Nb3Ru4In [R-3m, no. 166]
functional: HSE12s
density of states within about 0.2 eV of the Fermi energy: 0.630 states/eV per atom

Pb2Ti2O5 [P4/mmm, no. 123]
functional: HSE06 hybrid DFT
remark: without LO-TO splitting
maximum zone-center phonon frequency (no LO-TO splitting): 521 cm-1

C4H4As8 [P21/c, no. 14], under an applied pressure of 16 GPa
functional: DFT (PBEsol)
calculated VBM–CBM gap: 0.00 eV

WRhNi2 [I4/mmm, no. 139], under biaxial strain of -1% in the (100) plane
functional: DFT (PBEsol)
volume: 12.3 Å³ per atom

FeCo2InN [P4/mmm, no. 123]
functional: r2SCAN meta-GGA
density of states within about 0.2 eV of the Fermi energy: 0.306 states/eV per atom
spin polarization near the Fermi level: -46.74 %
largest atomic spin magnetic moment: 2.279 Bohr magnetons

In7Pb5 [Pmm2], +2.25% biaxial strain in the (001) plane
functional: r2SCAN+SOC
volume: 28.9 Å³ per atom

ordered GeSe0.5Te0.5, two-dimensional (2D) nanosheet, biaxially strained in plane by +0.75%
functional: evGW0@PBEsol
calculated lowest direct band-gap energy E_dir: 1.160 eV

ordered Si0.25Ge0.75 [P3m1, no. 156], under biaxial strain of -1.5% in the (0001) plane
functional: DFT-LDA
volume: 20.6 Å³ per atom

Ag2Zn3Tl3 [R32]
functional: vdW-DF-cx
volume: 20.2 Å³ per atom

chalcopyrite lithium gallium telluride
functional: DFT-LDA
harmonic mean of the directional hole effective masses: 0.323 m0

Sc3CoCd [P63/mmc, no. 194]
functional: MACE-MPA-0 (machine-learned potential)
bulk elastic modulus: 46 GPa

HfTaSe3Te [P3m1]
functional: vdW-DF2
E_form: -0.90 eV atom⁻¹

C7H9NO2S [P1, no. 1]
functional: HSE06+BSE
ground-state direct-exciton binding energy: 1.862 eV
energy of the lowest optically active exciton: 4.207 eV
refractive index at λ = 589 nm from the Bethe–Salpeter equation: 1.809

WCo2Ni [P4/mmm, no. 123]
functional: MS1
mean magnitude of the group velocity on the Fermi surface: 2.293 10⁵ m/s

ordered Ba0.5Sr0.5Al2Ge2 [Cmmm, no. 65], +4.5% [100]/[001] shear strain
functional: PET-OMat-S (machine-learned potential)
remark: doubtful: it relaxed to a cell whose proportions differ from the given one's by over 8%
elastic strain energy: 3.868 meV per atom
shearing stress: 1.290 GPa

Hf6CdBi2 [P-62m, no. 189]
functional: r2SCAN+rVV10
volume: 22.4 Å³ per atom

WMo4 [C2/m]
functional: MACE-MPA-0 (machine-learned potential)
E_form: 0.00 eV atom⁻¹

Ag2P2S7 [C2/m, no. 12]
functional: DFT (PBEsol)
volume: 21.8 Å³ per atom

BeP2 [P21/c], +1% biaxial strain in the (010) plane
functional: GLLB-SC
harmonic mean of the directional hole effective masses: 0.455 m0

PSeF3 [Pmn21, no. 31], under an applied pressure of 8 GPa
functional: HSE06+D3
a-axis length: 6.003 Å
b-axis length: 5.636 Å
c-axis lattice parameter: 4.313 Å
theoretical density: 3.799 g/cm^3
average nearest-neighbor distance: 1.625 Å
mean first-shell distance ⟨R⟩ for the Se site: 1.990 Å

L10 NiFe [P4/mmm]
functional: DFT (PBEsol)
volume: 10.8 Å³ per atom
experiment: volume = 11.49 Å³/atom (diffraction)

ordered SnSSe0.5Te0.5 [P21/m, no. 11]
functional: optB88-vdW
remark: doubtful: it includes the strain energy of another functional's geometry
E_form: -0.34 eV atom⁻¹

NaInTe [Cmcm, no. 63]
functional: CAM-B3LYP
remark: doubtful
calculated lowest direct band-gap energy E_dir: 2.873 eV

α-lithium nitride, under biaxial strain of +1% in the (0001) plane
functional: DFT (PBEsol)
remark: doubtful
orientationally averaged electronic relative permittivity ε_r,∞: 5.944
static refractive index n(0) averaged over directions: 2.438
experiment: unstrained Li3N (P6/mmm): refractive index = 2.12 (at 589 nm)

RuPt3Al4 [P4/mmm, no. 123]
functional: HSE12s
density of states within about 0.2 eV of the Fermi energy: 0.199 states/eV per atom
isotropic shear modulus μ (Hill approximation): 89.50 GPa
Young's modulus (Voigt–Reuss–Hill average): 235.8 GPa
C11: 334.0 GPa
C12: 143.8 GPa
C13: 177.5 GPa

ordered Hf0.75Zr0.25Se1.75Te0.25 [P3m1, no. 156]
functional: TM
density of states within about 0.4 eV of the Fermi energy: 0.178 states/eV per atom

Cu3Ga [Fm-3m]
functional: DFT (PBEsol)
E_form: -0.10 eV atom⁻¹

manganese aluminum [P4/mmm, no. 123], all spins aligned parallel
functional: r2SCAN meta-GGA
density of states within about 0.4 eV of the Fermi energy: 0.521 states/eV per atom
spin polarization near the Fermi level: -42.30 %
largest atomic spin magnetic moment: 2.791 Bohr magnetons
experiment: MnAl (τ, P4/mmm): ordered moment = 1.94 μB (for Mn)

La2Te2S [R-3m, no. 166]
functional: HSE06+D3
calculated VBM–CBM gap: 1.70 eV

SrCu5Te6 [C2/m]
functional: r2SCAN meta-GGA
Cu-site bond length averaged over the 6 nearest neighbours: 2.913 Å

Pb4AtI7 [Cm, no. 8]
functional: r2SCAN meta-GGA
electron effective mass: 0.34 m0

α-cristobalite germanium oxide
functional: PBEsol+D3(BJ)
harmonic mean of the directional hole effective masses: 2.441 m0